Calculated properties

optB88-vdW run on cubic gallium monoarsenide, sheared by +6.75% between the [110] and [001] axes (remark: without LO-TO splitting) finished: highest phonon wavenumber at q = 0 (without LO–TO splitting) = 264 1/cm [experiment: unstrained GaAs (F-43m): highest zone-centre phonon 268.2 cm⁻¹ (far-infrared ellipsometry)]
SevenNet-l3i5 (machine-learned potential) run on FeNi3B3 [No. 9] (remark: without LO-TO splitting) finished: highest phonon wavenumber at q = 0 (without LO–TO splitting) = 695 1/cm
r2SCAN run on K2PdCl4 (potassium chloropalladite) [No. 123] (remark: without LO-TO splitting) finished: highest phonon wavenumber at q = 0 (without LO–TO splitting) = 323 1/cm [experiment: highest zone-centre phonon 336 cm⁻¹ (vibrational spectroscopy)]
MACE-MPA-0+D3(BJ) (machine-learned potential) run on ordered Hf0.5Zr0.5S1.5Se0.5 [No. 156], +3.6% (0001) biaxial strain, out-of-plane dimension fixed (remark: without LO-TO splitting) finished: highest phonon wavenumber at q = 0 (without LO–TO splitting) = 300 1/cm
PET-OMat-S (machine-learned potential) run on LiCaAlAs2 [No. 47] (remark: without LO-TO splitting) finished: highest phonon wavenumber at q = 0 (without LO–TO splitting) = 377 1/cm
PET-OMAD-S (machine-learned potential) run on Mg2ZnO3 [P-3m1], +2% uniaxial strain along [0001], other dimensions held (remark: without LO-TO splitting) finished: highest phonon wavenumber at q = 0 (without LO–TO splitting) = 591 1/cm
LDA run on CsCl-type TiAu (remark: doubtful; without LO-TO splitting) finished: highest phonon wavenumber at q = 0 (without LO–TO splitting) = 150 1/cm
MACE-MPA-0+D3(BJ) (machine-learned potential) run on ordered AlTa0.5Nb0.5O4 [No. 8] (remark: without LO-TO splitting) finished: highest phonon wavenumber at q = 0 (without LO–TO splitting) = 904 1/cm
PBEsol run on LuAuAl [No. 216] (remark: without LO-TO splitting) finished: highest phonon wavenumber at q = 0 (without LO–TO splitting) = 208 1/cm
PBEsol run on CdSc2S4 [Fd-3m] (remark: without LO-TO splitting) finished: highest phonon wavenumber at q = 0 (without LO–TO splitting) = 372 1/cm
rigid-ion Morse (force field) run on Sr2ZrSnO6 [No. 225] (remark: without LO-TO splitting) finished: highest phonon wavenumber at q = 0 (without LO–TO splitting) = 934 1/cm
GFN1-xTB (tight binding) run on B2NP [No. 156], biaxially strained by +2% in the (11-20) plane (remark: without LO-TO splitting) finished: highest phonon wavenumber at q = 0 (without LO–TO splitting) = 901 1/cm
PET-MAD-S 1.6 (machine-learned potential) run on Pt2PbSi [No. 26] (remark: without LO-TO splitting) finished: highest phonon wavenumber at q = 0 (without LO–TO splitting) = 357 1/cm
PET-OMat-S (machine-learned potential) run on CoNiCu [No. 156] (remark: without LO-TO splitting) finished: highest phonon wavenumber at q = 0 (without LO–TO splitting) = 267 1/cm
PET-MAD-S 1.6 (machine-learned potential) run on WMoO6 [P21] (remark: without LO-TO splitting) finished: highest phonon wavenumber at q = 0 (without LO–TO splitting) = 988 1/cm
Tersoff (force field) run on ordered Ge0.75Si0.25 [No. 160], biaxially strained by -1.2% in the (11-20) plane (remark: without LO-TO splitting) finished: highest phonon wavenumber at q = 0 (without LO–TO splitting) = 441 1/cm
SevenNet-0 (machine-learned potential) run on Zn4As2S [No. 156] (remark: without LO-TO splitting) finished: highest phonon wavenumber at q = 0 (without LO–TO splitting) = 370 1/cm
PBEsol run on SnC2O6 [C2] (remark: without LO-TO splitting) finished: highest phonon wavenumber at q = 0 (without LO–TO splitting) = 1125 1/cm
PET-MAD-S 1.6 (machine-learned potential) run on LaH2F [No. 123] (remark: without LO-TO splitting) finished: highest phonon wavenumber at q = 0 (without LO–TO splitting) = 1057 1/cm
PBEsol run on cubic stannous telluride, biaxially strained by -1% in the (001) plane (remark: without LO-TO splitting) finished: highest phonon wavenumber at q = 0 (without LO–TO splitting) = 48 1/cm [experiment: unstrained SnTe (rock salt, Fm-3m): zone-centre TO phonon 3.2 meV (4 K)]
PET-MAD-S 1.6 (machine-learned potential) run on SnSi5Ge6 [C2], +2% biaxial strain in the (010) plane (remark: without LO-TO splitting) finished: highest phonon wavenumber at q = 0 (without LO–TO splitting) = 392 1/cm
r2SCAN run on Li2MgZrO4 [No. 119] (remark: without LO-TO splitting) finished: highest phonon wavenumber at q = 0 (without LO–TO splitting) = 546 1/cm
PET-OMat-S (machine-learned potential) run on ZrNbBSi [No. 160] (remark: without LO-TO splitting) finished: highest phonon wavenumber at q = 0 (without LO–TO splitting) = 528 1/cm
SevenNet-0 (machine-learned potential) run on LaPO4 (lanthanum(III) phosphate) [No. 63] (remark: without LO-TO splitting) finished: highest phonon wavenumber at q = 0 (without LO–TO splitting) = 1073 1/cm [experiment: LaPO4 (P21/c): highest zone-centre phonon 1092 cm⁻¹ (powder, 295 K, infrared absorption)]